Simulation summary

crystal; space group; system; method; remark; result; measured
MnCoPd3Ni3; P-4m2; uniaxial strain ∥ [001]: -2%; PBEsol; -; volume 12.4 Å³ per atom; -
orthorhombic Ca3Mn2O7; Cmc21; -; r2SCAN; doubtful; theoretical band gap 0.91 eV; band gap 1.29 eV (polycrystal, 295 K, diffuse reflectance)
NbPtS4; -; two-dimensional crystal, strained +1.2% along both in-plane axes; PBE; -; "mean distance to the nearest neighbour 2.440 Å; height between the outermost atoms 2.806 Å; shortest distance from Nb to its first shell of neighbours 2.470 Å; longest distance from Nb to its first shell of neighbours 2.506 Å"; -
Pb3SnTe4; P4/mmm; +2.4% biaxial strain in the (001) plane; PBE; doubtful; energy relative to the unstrained cell 12.95 meV/atom; -
ordered Ge1.5Si1.5N4; Cc; +3% (001) biaxial strain; CHGNet 0.3.0 (machine-learned potential); -; "energy relative to the unstrained cell 18.34 meV/atom; mean in-plane stress, positive in tension 8.326 GPa"; -
WSiC2; P3m1; -; r2SCAN+rVV10; doubtful: it includes the strain energy of another functional's geometry; formation energy 0.17 eV per atom; -
ZrSe3; -; sheet, +1.6% biaxial strain in its plane; LDA; -; electron affinity 5.13 eV; -
Lu2CaS4; Fd-3m; -; PBE; -; electron effective mass 0.50 electron masses; -